formula & space group & system & expt. & method & remark & ionization potential [eV] \\
\hline
rhombohedral GaInO$_{3}$ (11-20) & #161 & 10.5 Å film & - & HSE06@PBE & - & 8.21 \\
orthorhombic silver nitrite (AgNO$_{2}$) & #44 & 2D sheet, 5 layers & - & PBE+D3(BJ) & - & 6.45 \\
rutile titania (110) & #136 & 9.7 Å film & ionisation energy = 7.67 eV (single crystal, (110) face, UPS work function plus XPS valence-band edge) & r²SCAN & - & 7.70 \\
SrPbCl4 & - & (11-20) film, about 8 Å thick ({110} on the underlying cubic axes), with Ge for the outermost Pb & - & PBE & - & 6.40 \\
monoclinic HfZrS$_{4}$ & #12 & 2D sheet, 1 layer & - & r²SCAN+rVV10 & - & 6.76 \\
monoclinic BiSbS$_{3}$ & #8 & 2D sheet, 1 layer & - & LDA & doubtful & 6.13 \\
Si2N2O & Cmc21 & (010) surface, 11.0 Å film & - & PBE & - & 6.57 \\
orthorhombic Ga$_{2}$AlAs$_{3}$ (100) & #44 & 8.0 Å film & - & LDA & - & 5.31 \\
HfSiO4 & I41/amd & (110) surface, 9.3 Å film & - & PBE & - & 7.88 \\
wurtzite GaSb & P63mc & (10-10) surface, 15.2 Å film & GaSb (F-43m): ionisation energy = 4.76 eV & revPBE & - & 4.21 \\
icosahedral boron arsenide (B$_{6}$As) & - & (10-11) surface plane, 9.7 Å film & - & HSE06 & doubtful: the step to a band edge, which was taken from another method's bands, may not hold here & 5.73 \\
tetragonal ScInN$_{2}$ (110) & #123 & 9.1 Å film & - & LAK & - & 3.92 \\